Task: estimate the DFT (r2SCAN) result for CaMgNi₃O₈ (calcium magnesium nickel oxide) (#8).
Answer: volume 10 Å3/atom

Task: estimate the DFT (r2SCAN) result for Te substituting for Al (site 3 of 3) in Al4CO4 (Cmc21) (1 in 24).
Answer: cell spin magnetic moment 1 μB and highest spin moment of any atom 0.175 μB

Q: What does HISS give for the (1 1 1) facet of Ba₆Sr₂Pd intermetallic (#225) (14.4 Å film) (remark: doubtful)?
A: The electron work function is 2.4 eV.

Q: What does PBEsol+SOC give for a 2D slab of MnSnSe₄ (manganese tin selenide) (#10) (1 layer)?
A: The electron work function is 5.6 eV.

Task: estimate the DFT (r2SCAN) result for a Lu-for-Ca substitution in CaCrF₅ (calcium chromium fluoride) (#15) (1 in 4) (remark: doubtful).
Answer: substitution energy E_sub -0.2 eV

Task: estimate the HSE06+D3(BJ) result for a Gd-for-Bi substitution in tetradymite (Bi₂Te₂S) (#166) (1 in 14).
Answer: computed largest eigenvalue gap in the neighborhood of the Fermi level 0.822 eV, computed HOMO-LUMO energy gap ΔEHL 0.822 eV, cell spin magnetic moment 7 μB and highest spin moment of any atom 6.881 μB
Experimentally, undoped Bi2Te2S (R-3m) has a band gap of 0.22 eV (polycrystal, from the Seebeck coefficient against temperature).

Q: What does r²SCAN+D3(BJ) give for a neutral In vacancy (site 4 of 4) in In4Ga4S3Se5 (P3m1) (48-atom cell)?
A: The computed largest eigenvalue gap in the neighborhood of the Fermi level is 0.298 eV and the computed HOMO-LUMO energy gap ΔEHL is 0.000 eV.

Q: What does DFT (PBEsol) give for the neutral Al vacancy in Ga₃AlP₂Sb₂ (#35) (32-atom cell, from the pure elements)?
A: The formation energy E_f is 2.4 eV.

Task: estimate the DFT (PBEsol) result for ordered Ga₀.₂Al₀.₈N (#71).
Answer: average electron effective mass 0.52 m_0

Q: What does DFT (PBEsol) give for the (11-20) surface of Pb2CdSTe2 (P-3m1) (6.5 Å film)?
A: The E_vac − E_CBM is 4.1 eV.

Task: estimate the PBE0 result for an As-for-O substitution (next to 4 La) in La₂Sn₂O₇ pyrochlore (1 in 28).
Answer: computed HOMO-LUMO energy gap ΔEHL 0.000 eV, cell spin magnetic moment 1 μB and highest spin moment of any atom 0.471 μB

Task: estimate the DFT (r2SCAN) result for the (0 1 0) facet of TiSi (titanium silicide) (#65) (10.3 Å film).
Answer: electron work function 3.6 eV